Calculated properties

| formula | symmetry | case | measured | functional | remark | result |
|---|---|---|---|---|---|---|
| ordered Al2Sn0.5Si0.5Te | I-4 | -1% biaxial strain parallel to (001) | - | HSE06 | - | calculated electronic band gap 1.46 eV |
| La8Cu2Ag | C2/m | - | - | PET-MAD-S 1.6 (machine-learned potential) | - | lowest zone-center optical phonon frequency (negative if imaginary) -26.49 cm⁻¹ |
| K3SF | Pm-3m | - | - | PET-OMat-S (machine-learned potential) | - | aggregate compressional wave velocity VP 4.493 km/s; transverse sound velocity vt of the polycrystalline aggregate 2.626 km/s; θD from the mean sound velocity 291.0 K |
| TaTcIrAl | P4_2/mmc | - | - | PBEsol | - | formation energy per atom -0.66 eV per atom |
| C8H6N2O2Se4 | P-1 | - | - | rVV10 | - | formation energy per atom -0.10 eV per atom |
| ordered Cs0.4Na0.2Li0.4Br | P1 | ε_[100] = -3%, uniaxial | - | PBEsol | - | effective mass of electrons 0.36 mₑ |
| Cu2MnSiS3Se | Cm | at 2.5 GPa | - | PBEsol | - | calculated electronic band gap 0.23 eV |
| Ti3MnPt12 | Im-3m | with the lattice vectors of MnCr3Pt12 | - | PBEsol+DMFT | - | largest lasting magnetic moment of any d shell in the paramagnetic regime 4.120 Bohr magnetons; max. instantaneous d moment 4.197 Bohr magnetons |
| NaTaO3 | Pm-3m | with the lattice vectors of NaUO3 | - | HSE06 | doubtful | effective mass of electrons 0.48 mₑ |
| Sr2Te3 | P-1 | - | - | HISS | - | effective mass of electrons 0.22 mₑ |
| ordered Sc0.6Ga0.4N | I-4m2 | -2.4% biaxial strain parallel to (001) | - | PET-MAD-S 1.6+D3(BJ) (machine-learned potential) | - | strain energy 9.149 meV atom⁻¹; mean biaxial stress (tension positive) -4.853 GPa |
| NbVN2 | Pmm2 | ε_[010] = +0.5%, uniaxial | - | r2SCAN | - | V/N 9.8 Å3/atom |
| NaIn2GaI4 | P2/m | - | - | PBEsol | - | formation energy per atom -0.73 eV per atom |
| Ti3Sn | Pm-3m | +1.6% (001) biaxial strain, out-of-plane dimension fixed | - | PBEsol | - | Fermi-surface average of vF 1.825 10⁵ m/s; strain energy 6.860 meV atom⁻¹; mean biaxial stress (tension positive) 3.776 GPa |
| C2H12F6N6Ti | C2/m | +2.4% biaxial strain parallel to (001) | - | GW (G₀W₀@r²SCAN) | - | calculated electronic band gap 7.34 eV |
| ordered Mg0.4Cd0.6S0.6Se0.4 | R3m | - | - | PET-OMat-S (machine-learned potential) | - | G_VRH 17.29 GPa; Hill-averaged Young's modulus 46.45 GPa; C11 76.39 GPa; C12 37.75 GPa; C13 32.80 GPa; C33 85.02 GPa |
| Ti3ZrBi2P2 | P-6m2 | at 5 GPa | - | r2SCAN | - | relative volume variation -4.051 % |
| Ag2O | R-3m | - | Ag2O (Pn-3m): volume 17.50 Å³/atom (diffraction) | SOGGA11 | - | V/N 15.1 Å3/atom |
| In4Al3N2As5 | R3m | with the lattice vectors of In4Ga3N2As5 | - | r2SCAN | - | mean nearest-neighbor separation 2.354 Å; average Al-site bond length (first coordination sphere) 2.342 Å |
| Tl4SnSe8 | R3m | - | - | r2SCAN | - | V/N 29.4 Å3/atom |
| SnSc2Se2Te2 | P1 | - | - | SevenNet-0+D3(BJ) (machine-learned potential) | - | formation energy per atom -1.07 eV per atom |
| GeSnO3 | R3m | - | - | HSE06 | - | calculated minimum direct energy gap 3.744 eV; G_VRH 54.43 GPa; Hill-averaged Young's modulus 142.2 GPa; C11 245.8 GPa; C12 130.4 GPa; C13 65.93 GPa |
| AlGa4NP4 | R3m | -4.5% (0001) biaxial strain, out-of-plane dimension fixed | - | HISS | - | calculated electronic band gap 1.26 eV |
| Li2HgGeS2Se2 | Fmm2 | -1% biaxial strain parallel to (001) | - | evGW0@r²SCAN | - | calculated minimum direct energy gap 2.786 eV |